Simulation summary

At the DFT-PBE level, WNb (space group Pm3̄m) shows an electronic DOS in a window of about ±0.4 eV centered on the Fermi energy of 0.687 states/eV per atom, a polycrystalline shear modulus in the Voigt-Reuss-Hill approximation of 80.92 GPa, a modulus of elasticity (Hill average) of 217.8 GPa, an alloy formation energy referenced to the Im3̄m phases of niobium and tungsten of -43.03 meV per atom, a ν (Hill average) of 0.346 and a polycrystalline longitudinal sound velocity of 5.029 km s⁻¹.
At the DFT-PBE level, AgCuIn4 (space group I422) shows an electronic DOS in a window of about ±0.2 eV centered on the Fermi energy of 0.417 states/eV per atom.
According to DFT-PBEsol, the full-Heusler Ru₂AlTi(110) surface (8.5 Å film) has a surface energy σ of 2.6 J m-2.
At the r²SCAN+rVV10 level, the alpha-quartz silica(0001) surface (7.3 Å film) (remark: doubtful: it includes the strain energy of another functional's geometry) shows a surface energy σ of 2.6 J m-2. In experiments on SiO2 (quartz, P3121), the mean surface energy is 0.78 J/m² (powder).
At the SevenNet-l3i5 (machine-learned potential) level, a neutral N-site vacancy (next to 2 Ge and 1 Si) in ordered Ge₁.₅Si₁.₅N₄ (space group P6̄) (28-atom cell, from the pure elements) shows a formation energy of 2.8 eV.
According to DFT-PBEsol, ordered Ta₀.₅Nb₀.₅Al₃ (space group C2/m) has a unit-cell parameter a of 9.361 Å, a b-axis lattice constant of 3.830 Å, a unit cell dimension c of 7.660 Å, a mass density of 5.776 g/cm³, an average nearest-neighbour interatomic distance of 2.706 Å and a β angle of the conventional unit cell of 114.2 deg.
At the DFT (r2SCAN) level, P substituting for O in infinite-layer SrFeO2 (space group P4/mmm) (25% P) shows an electronic DOS in a window of about ±0.4 eV centered on the Fermi energy of 0.249 states/eV per atom, a spin polarization near EF of 35.65 %, a total spin magnetic moment of the cell of 6.993 μB and a largest local spin magnetic moment μ_spin of 3.134 μB.
According to DFT (r2SCAN), TaN (space group I41md) has a volume per atom of 11 A^3/atom. Experimentally, TaN (P6/mmm) has a volume of 11.28 Å³/atom (diffraction).